Calculated properties

HfFe₂Si₂ (I4/mmm, No. 139) by r²SCAN → volume 14.0 Å³/atom
CsCl-type YRh, (111) slab by GGA-PBE → surface energy γ 1.39 J m⁻²
LiSrCuSe₂ (Pnma, No. 62) by r2SCAN+rVV10 → volume 20.7 Å³/atom
CoAuSn₂ (P3̄m1, No. 164), (101̄0) slab, spin-paired calculation by r2SCAN+rVV10 → electron work function 4.49 eV
lead tetrafluoride (PbF₄) (I4/mmm, No. 139) by r²SCAN → mass density 6.40 g cm⁻³, energy above the lowest-energy combination of other phases 20 meV per atom, E_coh 3.31 eV per atom [measured: density 6.7 g/cm³ (tetragonal, 298 K), cohesive energy 3.02 eV per atom (heats of formation)]
Ra₃ScRhO₆ (C2/m, No. 12) by r²SCAN → magnetic moment per atom 0.00 μB/atom
LiPbF₃ (Amm2, No. 38) by HSE → computed smallest direct gap 5.64 eV
beta-gallium oxide by r2SCAN+rVV10 → mass density 5.98 g cm⁻³, energy above the lowest-energy combination of other phases -367 meV per atom, E_coh 5.07 eV per atom [measured: density 5.88 g/cm³ (beta), cohesive energy 4.94 eV per atom (heats of formation)]
H/OH-functionalized 3C-SiC(111) (Si face, H:OH = 2:1, ε = −0.5%) by GGA-PBEsol (remark: counted from the hydrogen-terminated face) → additional surface stress 0.0262 N/m
LaRhGe (P4/nmm, No. 129) by r²SCAN → mass density 7.90 g cm⁻³, E_coh 5.35 eV per atom, density of states at the Fermi level 0.52 per eV per atom
LaCuAs₂ (P4/nmm, No. 129), (102) slab by r²SCAN → r2SCAN E_ads(NH₃, molecular) -0.87 eV
beta-tantalum oxynitride by r2SCAN+rVV10 → volume 10.6 Å³/atom [measured: volume 10.76 Å³/atom (diffraction)]
RbPtGe₂Sb (I4mm, No. 107), (001) slab by r2SCAN+rVV10 → surface energy γ 0.56 J m⁻²
tetragonal perovskite PbVO₃ by r2SCAN+U → mass density 7.42 g cm⁻³
AlB2-type titanium diboride by r²SCAN → formation enthalpy -1.11 eV per atom [measured: formation enthalpy -77.4 kcal/mol (298 K, oxygen bomb calorimetry)]
Rh₃Sn/Rh(111) under −1% strain at 180 °C and 100 Pa by VASP (RPBE) (remark: counted from water less hydrogen) → energy of adsorbed oxygen 1.22 eV
AlWReO8 (P2/m) by NEVPT2 → E(⁴T_2) of Cr³⁺ 1.89 eV, Cr³⁺ ⁴T1(F) band energy 2.96 eV
GaP with 35% GaAs, doped with 10^19.3 cm⁻³ Zn, grown at 1000 °C with anion share 0.45 by HSE (33% exact exchange) defect energies in mass action (remark: in holes, at the solubility limit) → log10 of the doping limit in cm⁻³ 19.71
Na₃YSc₂O₆ (C2/m, No. 12) by r²SCAN → mass density 3.85 g cm⁻³, energy above the lowest-energy combination of other phases 18 meV per atom, E_coh 5.78 eV per atom
ErOs₂ (Fd3̄m, No. 227) by r²SCAN → volume 17.6 Å³/atom
β-gallium oxyhydroxide by HSE → computed VBM–CBM gap 5.17 eV [measured: GaO(OH) (Pnma): band gap 4.9 eV (nanostructure, UV-vis absorption)]
SnBiAsTe (F4̄3m, No. 216), (100) slab by r2SCAN+rVV10 → valence band maximum below the vacuum level 4.26 eV
Pt(111) at +1% strain by RPBE → minimum energy change for swapping with a second-layer atom 0.00 eV, signed deviation of OH from the scaling relation 0.24 eV, dissolution potential 1.18 V
Hf2N2Po (C2/c), (100) surface by r2SCAN+rVV10 → surface energy γ 0.81 J m⁻²